Computed values

δ-MoN (P63mc) by HSE06+D3 → calculated band gap 0.00 eV; vs lab value: band gap 0 eV (a metal, no gap)
B20 PdGa by PBE → lattice constant a 4.962 Å; vs lab value: a = 4.89 Å (powder X-ray diffraction)
Ce3Al (P63/mmc) by r2SCAN+D4 → longitudinal acoustic velocity (vL) 3.12 km/s, transverse sound velocity vt 1.80 km/s, Debye temp. 197 K
antifluorite dilithium telluride by r2SCAN+rVV10 → lattice constant a 6.481 Å; vs lab value: a = 6.5 Å (fluorite, X-ray diffraction)
β-Bi2Mo2O9 by r2SCAN0 → optical dielectric constant 4.40
holmium ferrite (Pnma) by HSE06 → low-frequency dielectric constant 25.7
barium boride (Pm-3m) by optB86b-vdW → cell volume per atom 11.0 Å^3/atom; vs lab value: volume 11.11 Å³/atom (diffraction)
rock-salt lanthanum monosulphide by revPBE → B0 76 GPa; vs lab value: bulk modulus 89 GPa (powder, synchrotron X-ray diffraction in a diamond anvil cell)